| Compound | Symmetry | Theory | Atomic volume [A^3/atom] | measured |
|---|---|---|---|---|
| SnLuCsS4 | C2/m | r2SCAN+rVV10 | 29.9 | - |
| cubic perovskite potassium trifluoroberyllate | - | HSE06 | 10.1 | - |
| TlVF6 | R-3m | r²SCAN | 15.4 | - |
| sodium fluoride | R3m | HSE06 | 12.5 | NaF (Fm-3m): volume = 12.49 Å³/atom (341 K, diffraction) |
| MoSI | F-43m | rev-vdW-DF2 | 23.2 | - |
| Zr2RuAl3 | P63/mmc | r²SCAN | 17.1 | - |
| In2IrMg | P42/mnm | r²SCAN | 21.8 | - |
| BeNiAlN2 | R3m | PBE | 9.9 | - |
| Li2Mn(SO4)F2 | P-1 | r2SCAN+U | 10.7 | - |
| NaFeF4 | C2/c | r2SCAN+U | 12.5 | NaFeF4 (P21/c): volume = 12.99 Å³/atom (diffraction) |
| Re2Tm5O12 | C2/m | r²SCAN | 12.5 | volume = 13.16 Å³/atom (293 K, diffraction) |
| NiCs2Sb2 | Cmcm | r²SCAN | 38.0 | - |
| V2Sc3F15 | Amm2 | r2SCAN+U | 15.8 | - |
| GaCu5Mn2As2 | I4/mmm | r2SCAN+rVV10 | 13.5 | - |
| Ga2PtBr8 | C2/m | r2SCAN+rVV10 | 31.2 | - |
| angelellite (Fe4O3(AsO4)2) | P-1 | r2SCAN+U | 11.2 | volume = 11.08 Å³/atom (diffraction) |
| Hf2KO3N | Cmcm | PBE | 13.6 | - |
| CeAu4In2 | I4/mmm | PBE | 21.5 | - |
| WCsF6 | R-3 | HSE06+D3 | 18.0 | - |
| MgCrF6 | R-3 | r2SCAN+U | 12.0 | volume = 12.29 Å³/atom (diffraction) |
| SrGeB2O6 | P21/c | r²SCAN | 10.8 | - |
| κ-CoRe4Hf9 | - | r²SCAN | 19.0 | - |
| W2La3N7 | Fmm2 | PBE | 14.1 | - |
| Ca2K4As2Te | I4/mmm | r2SCAN+rVV10 | 36.3 | - |
| Mg2BaGe2 | I4/mmm | r2SCAN+rVV10 | 24.4 | volume = 24.71 Å³/atom (diffraction) |
| ZnEuSi | P63/mmc | PBE | 22.0 | volume = 23.02 Å³/atom (diffraction) |
| ordered Na0.8Li0.2F | I4/mmm | PBE | 12.2 | - |
| NiNa2O2 | Cmc21 | PBE | 12.2 | volume = 11.84 Å³/atom (diffraction) |
| Y2Cu2HgTe5 | R3m | r²SCAN | 29.6 | - |
| WRb2Cl6 | I4/mmm | r2SCAN+rVV10 | 27.0 | WRb2Cl6 (Fm-3m): volume = 27.42 Å³/atom (293 K, diffraction) |
| ThAgPO | P4/nmm | r²SCAN | 17.4 | - |
| BiBaO2I | Cmcm | PBE | 26.3 | volume = 24.69 Å³/atom (diffraction) |